DFT results

Calculations on AlGaO₆Sc₂ (#146) with SevenNet-0 (machine-learned potential) yield an atomic volume of 10.5 Å³/atom.

With LDA, we obtain for Al₄TaTi (#10) an atomic volume of 15.3 Å³/atom.

Calculations on Na₂NbO₆Ta (#38) with PBE yield an atomic volume of 17.1 Å³/atom.

Calculations on Al₄PSb₃ (#215) with PBE+D3(BJ) yield an atomic volume of 26.8 Å³/atom.

With rigid-ion Morse (force field), we obtain for BaCaTi2O6 (P4/mmm) an atomic volume of 12.1 Å³/atom.

With PBEsol, we obtain for In₂NSb (#160) an atomic volume of 23.4 Å³/atom.

Calculations on tetragonal Ba₂Cu₃O₆Y with MACE-MPA-0 (machine-learned potential) yield an atomic volume of 15.4 Å³/atom. Experimentally, Ba2Cu3O6Y (P4/mmm) has a volume of 14.75 Å³/atom (diffraction).

Calculations on chalcopyrite AgGaSe2 (I-42d) with PBEsol yield an atomic volume of 24.3 Å³/atom. In experiments on it, the volume is 24.26 Å³/atom (diffraction).

Calculations on AsIn₅P₄ (#119) with MACE-MPA-0 (machine-learned potential) yield an atomic volume of 27.2 Å³/atom.

Calculations on NiPtSb₂Y₂ (#115) with PBE yield an atomic volume of 22.9 Å³/atom.

With LDA, we obtain for MoO3-II (P21/m) an atomic volume of 11.8 Å³/atom. As measured, MoO3 (Pnma) has a volume of 12.68 Å³/atom (diffraction).

With PET-MAD-S 1.6 (machine-learned potential), we obtain for B20 nickel monosilicide (#198) an atomic volume of 11.2 Å³/atom. In experiments on NiSi (Pnma), the volume is 12.09 Å³/atom (diffraction).